Computed values

Crystal	Space group	Case	measured	Theory	Remark	Result
cinnabar-type HgSe	-	+1.5% (11-20) biaxial strain	unstrained HgSe (F-43m): volume = 28.15 Å³/atom (diffraction)	DFT-LDA	-	mean atomic volume 24.6 Å³ per atom
GeSi$_{3}$	P2/m	-	-	GFN1-xTB (tight binding)	-	mean atomic volume 22.6 Å³ per atom
PbHgSn2Se4	Pmmm	-	-	HSE06 hybrid DFT	doubtful: it includes the strain energy of another functional's geometry	ΔE$_{f}$ -0.37 eV per atom
PbSb$_{2}$O$_{6}$	C2/m	-	-	HSEsol	-	bulk elastic modulus 98 GPa
Zn$_{3}$CdMgSe$_{5}$	R3m	-	-	HSE06 hybrid DFT	-	calculated VBM–CBM gap 2.12 eV
NiCuO$_{2}$	C2/m	+1% (001) biaxial strain	-	r2SCAN meta-GGA	doubtful	maximum local spin moment 1.562 μ_B; strain energy E$_{s}$ 1.736 meV per atom; ⟨σ$_{∥}$⟩ (tension positive) 2.890 GPa
Cu$_{4}$HfMg	F-43m	-	-	DFT-LDA	-	mean atomic volume 13.4 Å³ per atom
Sn2TiSe4Te2	C2/m	-	-	SCAN+rVV10	-	mean atomic volume 27.3 Å³ per atom
YLiTe$_{2}$	I4$_{1}$/amd	-	-	GGA-PBEsol	-	elastic stiffness c13 14.45 GPa; elastic stiffness c33 64.97 GPa; elastic stiffness c44 18.38 GPa; ν (Hill average) 0.247; speed of sound (longitudinal, polycrystalline) 3.770 km s⁻¹; v$_{t}$ (polycrystal) 2.186 km s⁻¹
Cd2SnGeAs4	I-42m	-	-	GGA-PBEsol	-	minimum optical phonon frequency ω$_{min}$ at the Γ point (imaginary modes negative) 42.06 1/cm; Tr(κ$_{L}$)/3 at room temperature 5.609 W/m-K; κ$_{L}$ perpendicular to c at room temperature 6.137 W/m-K; lattice thermal conductivity in the c direction at room temperature 4.554 W/m-K; lattice thermal conductivity (κ$_{xx}$ + κ$_{yy}$ + κ$_{zz}$)/3 at room temperature with one isotope per element 5.704 W/m-K
Cu$_{5}$IrTi$_{2}$	C222	-	-	rev-vdW-DF2	-	DOS within ~0.2 eV of E$_{F}$ 0.569 states/eV per atom
Sc$_{3}$CdO	Pm-3m	-	-	r2SCAN meta-GGA	-	mean atomic volume 17.3 Å³ per atom
SnMgPbS$_{3}$	Imm2	-	-	revTPSS	-	ΔE$_{f}$ -0.81 eV per atom
Ca4PCl5	C2/m	-2% uniaxial strain along [100]	-	GGA-PBEsol	-	strain energy E$_{s}$ 2.338 meV per atom; stress along the uniaxial loading direction (positive for tension) -1.427 GPa
Ti$_{4}$Ag	I4/mmm	-	-	HSE06 hybrid DFT	-	DOS within ~0.2 eV of E$_{F}$ 0.847 states/eV per atom
PtNiCuAl3	P3m1	-	-	MACE-MPA-0 (machine-learned potential)	without LO-TO splitting	highest-frequency Γ mode without LO–TO splitting 316 1/cm
Y4Te3Se5	Fmm2	-	-	GGA-PBEsol	-	mean atomic volume 24.4 Å³ per atom
Al$_{2}$Ni$_{4}$ZrY	P-6m2	-	-	BLYP	-	DOS within ~0.2 eV of E$_{F}$ 0.732 states/eV per atom
In$_{2}$O$_{3}$	P6$_{3}$/mmc	at p = 2 GPa	In2O3 (bixbyite, Ia-3) at ambient pressure: band gap = 2.9 eV (direct)	TPSS	-	calculated VBM–CBM gap 0.76 eV
AgV$_{2}$	Fmmm	-	-	GGA-PBEsol	without LO-TO splitting	highest-frequency Γ mode without LO–TO splitting 306 1/cm
wurtzite GaAs	P63mc	+6.75% shear strain between [0001] and [11-20]	unstrained GaAs (cubic, F-43m): band gap = 1.42 eV (direct)	HSE06 hybrid DFT	-	calculated minimum direct band gap 1.095 eV; strain energy E$_{s}$ 12.51 meV per atom; shear stress component 2.576 GPa
HfTiZr$_{2}$N$_{4}$	P3m1	-	-	HSE06 hybrid DFT	-	ΔE$_{f}$ -1.73 eV per atom
Tl$_{3}$Sr$_{2}$BaS$_{3}$Cl$_{3}$	Cm	-	-	rVV10	-	bulk elastic modulus 26 GPa
ZnCdMgSe$_{3}$	R3m	-	-	GW (G0W0@r2SCAN)	-	calculated minimum direct band gap 2.409 eV
Al$_{5}$InN$_{4}$As$_{2}$	R3	-	-	HSE06 hybrid DFT	doubtful: it includes the strain energy of another functional's geometry	ΔE$_{f}$ -0.73 eV per atom
La2NiGe3	Pmm2	-	-	GGA-PBEsol	without LO-TO splitting	highest-frequency Γ mode without LO–TO splitting 285 1/cm
CuBC4N4	P-43m	-0.8% biaxial strain in the (001) plane	-	GW (G0W0@r2SCAN)	-	calculated VBM–CBM gap 5.15 eV
YSI	R-3m	-	-	r2SCAN+D3(BJ)	without LO-TO splitting	highest-frequency Γ mode without LO–TO splitting 294 1/cm
wurtzite InSb	P63mc	-	InSb (cubic, F-43m): band gap = 0.18 eV (300 K)	HSE06 hybrid DFT	-	calculated VBM–CBM gap 0.33 eV
SeS	P1	-	-	HSE06+BSE	-	E$_{B}$ of the lowest-lying direct exciton 0.494 eV; first bright exciton energy E$_{X}$ 2.486 eV
Mg$_{4}$RbP$_{2}$As	P4/mmm	+3.6% uniaxial deformation along [100], cell otherwise fixed	-	PET-OMat-S+D3(BJ) (machine-learned potential)	without LO-TO splitting	highest-frequency Γ mode without LO–TO splitting 358 1/cm
GaTiB	P-6m2	-	-	MACE-MPA-0 (machine-learned potential)	-	ΔE$_{f}$ -0.28 eV per atom